Computed values

Formula, Symmetry, expt., Functional, Calculated lowest direct bandgap [eV]
tantalum oxynitride (TaON), "Pca21, no. 29", "TaON (C2/m): smallest direct gap = 2.59 eV (powder, optical)", HSE06 hybrid DFT, 3.54
CsInSb4, "Pnma, no. 62", -, HSE06 hybrid DFT, 0.78